How well do first-principles methods describe NaVSi2O6 pyroxene?

### Highest zone-center phonon (calculated without LO-TO splitting)
| source | value | notes |
|---|---|---|
| r2SCAN+U | 1045 cm⁻¹ | calculated |
| measured | 1042 cm⁻¹ | powder, 295 K, Raman scattering |

### Volume
| source | value | notes |
|---|---|---|
| revTPSS | 10.82 Å³/atom | calculated |
| PBE0 | 10.71 Å³/atom | calculated |
| HSE06 | 10.72 Å³/atom | calculated |
| PBEsol | 10.63 Å³/atom | calculated |
| revPBE | 11.3 Å³/atom | calculated |
| LAK | 10.77 Å³/atom | calculated |
| LDA | 10.26 Å³/atom | calculated |
| r2SCAN+rVV10 | 10.55 Å³/atom | calculated |
| MS2 | 10.66 Å³/atom | calculated |
| r2SCAN+D3 | 10.53 Å³/atom | calculated |
| PBEsol, at 300 K with vibrations, on the crystal relaxed again in that | 10.76 Å³/atom | calculated |
| r2SCAN | 10.67 Å³/atom | calculated |
| optB88-vdW | 10.79 Å³/atom | calculated |
| PBE | 11.02 Å³/atom | calculated |
| measured | 10.67 Å³/atom | diffraction |

### Bulk modulus
| source | value | notes |
|---|---|---|
| HSE06 | 121 GPa | calculated |
| r2SCAN+U | 126 GPa | calculated |
| rVV10, Reuss's bound, as under hydrostatic pressure | 109 GPa | calculated |
| r2SCAN+U, Reuss's bound at 300 K | 121 GPa | calculated |
| r2SCAN+D4 | 126 GPa | calculated |
| BEEF-vdW | 110 GPa | calculated |
| r2SCAN+D3 | 126 GPa | calculated |
| r2SCAN | 125 GPa | calculated |
| PBE0 | 121 GPa | calculated |
| PET-OMat, Reuss's bound at 300 K, on a structure that the potential relaxed and DFT didn't | 112 GPa | calculated |
| optB88-vdW, Reuss's bound, as under hydrostatic pressure | 111 GPa | calculated |
| PBE | 111 GPa | calculated |
| RPA, on the r2SCAN+U structure | 120 GPa | calculated |
| HSEsol | 129 GPa | calculated |
| measured | 114.7 GPa | single crystal, single-crystal XRD in diamond-anvil cell to 11 GPa |

### Néel temperature
| source | value | notes |
|---|---|---|
| r2SCAN+U | 12 K | calculated |
| measured | 19 K | - |